zinc-blende AlAs (F-43m) was studied in PET-OMat, Reuss's bound at 300 K, on a structure that the potential relaxed and DFT didn't, where its K0 equals 66 GPa. Experimentally, it has a bulk modulus of 77 GPa (zincblende).
Within r²SCANh, Er (P63/mmc) is found to have a K0 of 45 GPa. In experiments on it, the bulk modulus is 44.4 GPa (hcp, 300 K).
Within LAK, hcp Ru (P63/mmc) is found to have a K0 of 292 GPa. Measurements on it find a bulk modulus of 316 GPa.
Within r²SCAN+D4, corundum-type vanadium(III) oxide is found to have a K0 of 205 GPa. In experiments on it, the bulk modulus is 175 GPa (powder, X-ray diffraction under hydrostatic compression).
Within revPBE+D3, LiH (Fm-3m) is found to have a K0 of 43 GPa. When LiH (Fm-3m) is measured, the bulk modulus is 36 GPa (NaCl).
chalcopyrite zinc tin arsenide was studied in revPBE+D3, where its K0 equals 62 GPa.
B2 CdTm was studied in HSEsol, where its K0 equals 69 GPa.
lutetium nickel borocarbide (I4/mmm, No. 139) was studied in BEEF-vdW, where its K0 equals 182 GPa.
B2 CoAl (Pm-3m) was studied in revPBE+D3, where its K0 equals 202 GPa. In experiments on it, the bulk modulus is 162 GPa.
Within BEEF-vdW, AlB2-type scandium diboride is found to have a K0 of 194 GPa. When it is measured, the bulk modulus is 196 GPa (powder, high-pressure X-ray diffraction).
2H-MoSe2 (P63/mmc) was studied in r²SCAN+rVV10, where its K0 equals 50 GPa. In experiments on it, the bulk modulus is 45.7 GPa.
Within PET-OMAD, Reuss's bound at 300 K, on a structure that the potential relaxed and DFT didn't, NaCl-type strontium telluride is found to have a K0 of 34 GPa. As measured, it has a bulk modulus of 40 GPa (powder, high-pressure X-ray diffraction).
zincblende cuprous chloride (F-43m, No. 216) was studied in rev-vdW-DF2, where its K0 equals 54 GPa. Experiment gives it a bulk modulus of 39.3 GPa (sphalerite).
Within r²SCANh, Reuss's bound, as under hydrostatic pressure, CuSe3Br (Pmna, No. 53) is found to have a K0 of 16 GPa.
Within revPBE+D3, rhodium triarsenide (Im-3, No. 204) is found to have a K0 of 133 GPa. As measured, RhAs3 (Im-3) has a bulk modulus of 130 GPa (skutterudite).
helvite (Mn4Be3Si3O12S) was studied in rVV10, where its K0 equals 115 GPa. In the lab, Mn4Be3Si3O12S (P-43n) shows a bulk modulus of 111 GPa (helvite, single crystal, single-crystal compression).
Within r²SCAN+rVV10, Ti4Ni2O (Fd-3m) is found to have a K0 of 177 GPa.
Within DFT (PBE), titanium silicocarbide (P63/mmc, No. 194) is found to have a K0 of 184 GPa. Experiment gives it a bulk modulus of 206 GPa (MAX phase).
cubic rubidium tetrahydroborate (F-43m, No. 216) was studied in PET-MAD, Reuss's bound at 300 K, on a structure that the potential relaxed and DFT didn't, where its K0 equals 9 GPa. In experiments on RbBH4 (Fm-3m), the bulk modulus is 14.5 GPa.
β-brass (CuZn) (Pm-3m) was studied in r²SCAN+D3, where its K0 equals 146 GPa. When it is measured, the bulk modulus is 116.2 GPa (from measured elastic constants).
strontianite (strontium carbonate) was studied in rVV10, Reuss's bound, as under hydrostatic pressure, where its K0 equals 62 GPa. Measurements on it find a bulk modulus of 58 GPa (strontianite, diamond-anvil direct volume measurement).
perovskite neodymium scandate was studied in r²SCAN+D3, where its K0 equals 178 GPa.
Within LAK, MgO (Fm-3m) is found to have a K0 of 172 GPa. Measurements on it find a bulk modulus of 163 GPa (periclase, adiabatic).
W5B21 (P63/m, No. 176) was studied in B3LYP, where its K0 equals 284 GPa.
PbF2 (Fm-3m) was studied in B3LYP, where its K0 equals 68 GPa. When it is measured, the bulk modulus is 60.17 GPa (fluorite, 298 K, adiabatic, from single-crystal elastic constants, resonance).
Within DFT (PBE), body-centered cubic lithium metal is found to have a K0 of 14 GPa. In the lab, it shows a bulk modulus of 12 GPa (bcc).
orthorhombic cesium lead tribromide was studied in r²SCAN+D4, Reuss's bound, as under hydrostatic pressure, where its K0 equals 19 GPa. When CsPbBr3 (Pnma) is measured, the bulk modulus is 17.5 GPa (orthorhombic perovskite, 300 K, high-pressure synchrotron powder XRD).
Within PBE+D3, baddeleyite (zirconium dioxide) is found to have a K0 of 172 GPa. In experiments on ZrO2 (P21/c), the bulk modulus is 187 GPa (single crystal, average of single-crystal elastic constants from Brillouin scattering).
Within r²SCAN, Reuss's bound, as under hydrostatic pressure, NaSi3BO8 (P-1, No. 2) is found to have a K0 of 71 GPa. Experimentally, it has a bulk modulus of 69.8 GPa (triclinic feldspar, B ordered in T1o, single crystal, 300 K, high-pressure single-crystal X-ray diffraction).
Within rVV10, zinc(II) oxide is found to have a K0 of 131 GPa. In the lab, it shows a bulk modulus of 139.4 GPa (wurtzite).
scheelite-type BaWO4 (I41/a) was studied in revPBE, where its K0 equals 48 GPa. Measurements on BaWO4 (I41/a) find a bulk modulus of 57 GPa (scheelite, powder x-ray diffraction under pressure).
Within revTPSS, manganese tetraboride (P21/c, No. 14) is found to have a K0 of 292 GPa. In experiments on it, the bulk modulus is 254 GPa (monoclinic, Peierls-distorted, synchrotron powder X-ray diffraction in diamond anvil cell).